Q: What does HSE06 with spin–orbit coupling give for n-type carriers in orthorhombic BaBi2Se4 (space group Cmcm)?
A: The peak τ-scaled power factor σS²/τ at 300 K is 1.5 ×10¹⁰ W/(m K² s), the peak τ-scaled power factor σS²/τ at 600 K is 5.7 ×10¹⁰ W/(m K² s) and the peak τ-scaled power factor σS²/τ at 900 K is 11 ×10¹⁰ W/(m K² s).

Q: What does HSE06 with spin–orbit coupling give for Ba5As2OS (space group Cmc21)?
A: The intrinsic thermopower at 600 K is -96 μV/K and the intrinsic thermopower at 900 K is -142 μV/K.

Task: estimate the DFT (r2SCAN) result for ilmenite-type magnesium metagermanate (space group R-3).
Answer: a-axis CTE at 300 K 6.5 10⁻⁶/K, axial thermal expansivity (1/b)(db/dT) at 300 K 6.5 10⁻⁶/K and c-axis CTE at 300 K 9.2 10⁻⁶/K
Measurements on it find a linear thermal expansion coefficient of 6.84 10⁻⁶/K (in the basal plane, 315 K, X-ray powder diffraction) and a linear thermal expansion coefficient of 7.77 10⁻⁶/K (333 K, X-ray powder diffraction).

Task: estimate the r2SCAN+U and HSE06 result for triclinic vanadium dioxide (space group P-1).
Answer: optical permittivity ε_opt 5.00, ε_ion 6.33, refraction index 2.24, optical anisotropy Δn 0.297, below-gap reflectance 0.146 and electronic polarisability 4.81 Å³ per formula unit
As measured, VO2 (P21/c) has an electronic permittivity of 12 (295 K, infrared micro-transmission) and a refractive index of 2.76 (at 3400 nm).

Task: estimate the DFT (r2SCAN) result for Hf6NiSb2 (space group P-62m).
Answer: resistivity temperature coefficient α at 300 K 0.35 % per K, 77 K resistivity 8.4 μΩ-cm, 8 nm wire resistivity at 300 K along the best of three axes 21 μΩ-cm, current-weighted average electron MFP ⟨ℓ⟩ at 300 K 4.3 nm, transport relaxation time τtr (Drude model, 300 K) 9.8 fs and κe (Wiedemann–Franz, 300 K) 16 W m⁻¹ K⁻¹

Q: What does DFT (r2SCAN) give for TlPd3O4 (space group Fm-3m)?
A: The E_form is -0.73 eV atom⁻¹.

Task: estimate the HSE06 with spin–orbit coupling result for monoclinic Cd3O2S (space group Cc).
Answer: electrical conductivity per relaxation time σ/τ of the undoped material in its most conductive direction at 600 K 9.5e-05 ×10¹⁸ per Ω m s, electrical conductivity per relaxation time σ/τ of the undoped material in its most conductive direction at 900 K 0.0075 ×10¹⁸ per Ω m s, relaxation-time-normalized conductivity at 600 K (undoped, second-highest principal value) 8.1e-05 ×10¹⁸ per Ω m s, relaxation-time-normalized conductivity at 900 K (undoped, second-highest principal value) 0.0067 ×10¹⁸ per Ω m s, smallest principal value of intrinsic σ/τ at 600 K 8e-05 ×10¹⁸ per Ω m s and smallest principal value of intrinsic σ/τ at 900 K 0.0066 ×10¹⁸ per Ω m s

Q: What does r2SCAN+rVV10 give for orthorhombic Sr3AlP3 (space group Cmce)?
A: The √⟨u_a²⟩ of P at 298 K is 0.095 Å, the rms displacement of P along the b axis at 298 K is 0.103 Å and the root mean square atomic displacement (P, ∥ c, 298 K) is 0.095 Å.